r²SCAN+D3(BJ) predicts that Sc2RbCl7 in Cmmm (+3% equibiaxial strain in (001), other strain components zero) has a lowest optical-branch frequency at the BZ center (negative for an imaginary mode) of 41.23 cm^-1, an average electronic part of the relative permittivity of 3.389 and a mean long-wavelength refractive index of 1.841. DFT (PBEsol) gives ordered Cs0.5Rb0.5LaO2 in P-6m2 an elastic constant C13 of 32.25 GPa, an elastic constant C33 of 105.6 GPa, an elastic constant C44 of 17.32 GPa, a Voigt-Reuss-Hill Poisson ratio ν_VRH of 0.305, a speed of sound (longitudinal, polycrystalline) of 4.414 km/s and a S-wave velocity of the polycrystalline material of 2.336 km/s. r2SCAN meta-GGA predicts that TaNbZn in P4/nmm has a ρ_0 × λ (∥ c) of 17.40 10⁻¹⁶ Ω m². DD-RSH-CAM gives MgHgS2 in Cm a calculated electronic band gap of 2.6 eV. DFT-LDA gives WSSe in P-3m1 (-1.6% biaxial strain in the (0001) plane) a calculated electronic band gap of 0.7 eV. In the lab, WSSe (P3m1) shows an optical gap of 1.84 eV (film, 1 layer, photoluminescence band centre). optB86b-vdW gives ordered In0.25Al0.75P0.5As0.5 in P3m1 a calculated electronic band gap of 1.5 eV. MACE-MPA-0+D3(BJ) (machine-learned potential) predicts that Ga2InTeSe2 in P3m1 has an arithmetic mean of the Voigt and Reuss shear moduli of 17.17 GPa, a Hill-averaged Young's modulus of 43.01 GPa, an elastic constant C11 of 70.57 GPa, an elastic constant C12 of 23.47 GPa, an elastic constant C13 of 12.17 GPa and an elastic constant C33 of 39.02 GPa. DFT (PBEsol) gives WNb5C3 in P3m1 an elastic constant C44 of 87.73 GPa, a Voigt-Reuss-Hill Poisson ratio ν_VRH of 0.297, a speed of sound (longitudinal, polycrystalline) of 6.588 km/s, a S-wave velocity of the polycrystalline material of 3.537 km/s and a Debye characteristic temperature from elastic data of 493.2 K. r2SCAN meta-GGA predicts that InScBi2O in P4/mmm has a calculated density of 8.354 g/cm³, a mean NN distance of 2.566 Å, a unit cell dimension a of 5.384 Å, a cell length c of 4.072 Å and a mean distance between the bismuth site and the 2 closest atoms of 2.692 Å. DFT-LDA gives MgSeO4 in Pmn2_1 (remark: doubtful: it includes the strain energy of another functional's geometry) a ΔE_f of -1.7 eV atom⁻¹. As measured, MgSeO4 (phase not stated) has a formation enthalpy of -971.32 kJ/mol (powder, 298.15 K, solution calorimetry). r²SCAN+D3(BJ) predicts that GaInTiY in F-43m (remark: not the ground state) has a ΔE_f of -0.4 eV atom⁻¹. DFT (PBEsol) gives In2V3TaC2 in P3m1 a ρ(300 K) of 26 uOhm cm. r2SCAN meta-GGA predicts that Mo5TiSi4 in P4/mmm has a ΔE_f of -0.1 eV atom⁻¹. HISS predicts that RaCaSe2 in R-3m has a calculated minimum direct energy gap of 3.663 eV. r2SCAN meta-GGA predicts that LuO in P6_3/mmc has an ab-plane electron-phonon resistivity at 300 K of 63.19 uOhm cm, a 300 K lattice-scattering resistivity along c of 21.83 uOhm cm, an e-ph coupling constant of 0.770 and an electronic mean free path at T = 300 K of 3.692 nm. r2SCAN meta-GGA gives NiSi2P3 in Imm2 (uniaxial [100] strain of +3%) a density of states within about 0.2 eV of the Fermi energy of 0.272 states/eV per atom and a uniaxial tensile stress (negative in compression) of 4.109 GPa. HSE06 hybrid DFT gives ordered In0.5Ga1.5PBi in Pm a calculated electronic band gap of 0.0 eV. SG4 gives WC-type RuB an atomic volume of 10 Å^3/atom. HISS gives Cu3Ni in Pmmm a calculated electronic band gap of 0.0 eV. Measurements on Cu0.75Ni0.25 (alloy, Fm-3m) find a band gap of 0 eV (metallic, no gap). DFT (PBEsol) gives ordered TiPtNiIn0.5Al0.5 in P-4m2 (external pressure of 9 GPa) a lowest optical-branch frequency at the BZ center (negative for an imaginary mode) of 78.75 cm^-1. HSE06 hybrid DFT gives AuAl3P4 in P3m1 an elastic constant C33 of 171.0 GPa, an elastic constant C44 of 21.41 GPa, a Voigt-Reuss-Hill Poisson ratio ν_VRH of 0.340, a speed of sound (longitudinal, polycrystalline) of 5.738 km/s, a S-wave velocity of the polycrystalline material of 2.828 km/s and a Debye characteristic temperature from elastic data of 344.6 K. SCAN gives V2SiMoC4 in P3m1 ((0001)-plane biaxial strain: -1.5%) a density of states within about 0.2 eV of the Fermi energy of 0.433 states/eV per atom, an energy relative to the unstrained structure of 5.727 meV atom⁻¹ and an average in-plane stress (tensile positive) of -5.513 GPa. DFT (PBEsol) predicts that Ti2MoC2Si in P63mc has an atomic volume of 12 Å^3/atom. HSE06 hybrid DFT predicts that CdSnO3 in P21/m (-2.25% uniaxial strain along [010], other dimensions held) has a calculated electronic band gap of 2.5 eV. Experimentally, unstrained CdSnO3 (perovskite) has a band gap of 3.0 eV. HSE06 hybrid DFT gives BaSrTe2 in R-3m (-1.5% uniaxial strain along [11-20]) a calculated minimum direct energy gap of 2.907 eV, an energy relative to the unstrained structure of 1.219 meV atom⁻¹ and a uniaxial tensile stress (negative in compression) of -0.624 GPa. r2SCAN meta-GGA gives RuCoW in Imm2 a density of states within about 0.2 eV of the Fermi energy of 0.816 states/eV per atom, an avg. Fermi velocity v_F of 4.006 10⁵ m/s, a spin polarization near the Fermi level of -40.63 % and a largest on-site spin moment of 1.753 μ_B. HSE06 hybrid DFT gives ordered YAs0.75Sb0.25 in Cmmm a lowest optical-branch frequency at the BZ center (negative for an imaginary mode) of 84.63 cm^-1. DFT (PBEsol) predicts that In2AgAsS2 in I-4m2 has a lowest optical-branch frequency at the BZ center (negative for an imaginary mode) of 37.23 cm^-1. AM05+SOC predicts that IrPtGe in F-43m has a calculated electronic band gap of 0.0 eV. DFT (PBEsol) gives ZnScMg in P-62m a ΔE_f of -0.2 eV atom⁻¹. r2SCAN meta-GGA predicts that V2ZrTa2N5 in P3m1 has a ΔE_f of -1.3 eV atom⁻¹. HSE06 hybrid DFT predicts that LuSb2O4Cl in P4/mmm has a calculated minimum direct energy gap of 2.419 eV.